We ran r²SCAN on L11 PtCu (R-3m) (at 6 GPa) and found that its unit cell dimension a is 2.694 Å, its c is 12.70 Å, its density ρ is 16.15 g/cm³, its average nearest-neighbor distance ⟨dNN⟩ is 2.626 Å, its minimum distance from Cu to its nearest neighbors is 2.626 Å and its longest Cu bond length in the first coordination shell is 2.694 Å. In the lab, PtCu (L1_1 (rhombohedral, ordered), R-3m) at ambient pressure shows a = 2.7, c = 12.9 Å. In the lab, PtCu (rhombohedral mineral, R-3m) at ambient pressure shows a density of 15.63 g/cm³ (calculated from X-ray cell). When wurtzite ZnS (P63mc) is calculated with PBEsol, the unit cell dimension a is 3.781 Å, the c is 6.206 Å, the density ρ is 4.212 g/cm³, the average nearest-neighbor distance ⟨dNN⟩ is 2.318 Å, the minimum distance from S to its nearest neighbors is 2.318 Å and the longest S bond length in the first coordination shell is 2.322 Å. When it is measured, a = 3.823, c = 6.256 Å (wurtzite) and the density is 4.09 g/cm³ (wurtzite 2H, X-ray density). We ran PBEsol on cubic Pt (Fm-3m) (at 1.5 GPa) and found that its unit cell dimension a is 3.912 Å, its density ρ is 21.65 g/cm³, its average nearest-neighbor distance ⟨dNN⟩ is 2.766 Å, its minimum distance from Pt to its nearest neighbors is 2.766 Å, its longest Pt bond length in the first coordination shell is 2.766 Å and its dilatation ΔV/V is -0.513 %. Experiment gives Pt (cubic close-packed, Fm-3m) at ambient pressure a density of 21.46 g/cm³. Experiment gives Pt (face-centered cubic, Fm-3m) at ambient pressure a = 3.923 Å. When bcc Ta is calculated with PBEsol, the unit cell dimension a is 3.280 Å, the density ρ is 17.03 g/cm³, the average nearest-neighbor distance ⟨dNN⟩ is 2.841 Å and the avg. distance from Ta to its 8 NNs is 2.841 Å. In experiments on it, a = 3.303 Å (body-centered cubic, 293 K) and the density is 16.4 g/cm³ (near STP). We ran PBEsol on antifluorite Na₂Se (at 1 GPa) and found that its unit cell dimension a is 6.681 Å, its density ρ is 2.783 g/cm³, its average nearest-neighbor distance ⟨dNN⟩ is 2.893 Å, its minimum distance from Se to its nearest neighbors is 2.893 Å, its longest Se bond length in the first coordination shell is 2.893 Å and its dilatation ΔV/V is -3.515 %. As measured, Na2Se (Fm-3m) at ambient pressure has a density of 2.62 g/cm³ (298 K). As measured, Na2Se (antifluorite, Fm-3m) at ambient pressure has a = 6.823 Å. We ran PBEsol on antifluorite Li₂Te (at 3 GPa) and found that its unit cell dimension a is 6.259 Å, its density ρ is 3.833 g/cm³, its average nearest-neighbor distance ⟨dNN⟩ is 2.710 Å, its minimum distance from Te to its nearest neighbors is 2.710 Å, its longest Te bond length in the first coordination shell is 2.710 Å and its dilatation ΔV/V is -8.778 %. Measurements on Li2Te (antifluorite, Fm-3m) at ambient pressure find a = 6.504 Å. Measurements on Li2Te (fluorite, Fm-3m) at ambient pressure find a density of 3.39 g/cm³ (X-ray). When rocksalt TaC (Fm-3m) is calculated with PBEsol, the unit cell dimension a is 4.444 Å, the density ρ is 14.61 g/cm³ and the average nearest-neighbor distance ⟨dNN⟩ is 2.222 Å. In the lab, it shows a = 4.455 Å and a density of 14.5 g/cm³ (cubic, 293 K). When hexagonal La2O2S (P-3m1) (+2.4% biaxial strain in the (0001) plane) is calculated with r²SCAN, the unit cell dimension a is 4.152 Å, the c is 6.813 Å, the density ρ is 5.582 g/cm³, the average nearest-neighbor distance ⟨dNN⟩ is 2.504 Å, the minimum distance from La to its nearest neighbors is 2.363 Å and the longest La bond length in the first coordination shell is 2.476 Å. Experiment gives unstrained La2O2S (P-3m1) a density of 5.77 g/cm³. Experiment gives unstrained La2O2S (hexagonal, P-3m1) a = 4.04 Å.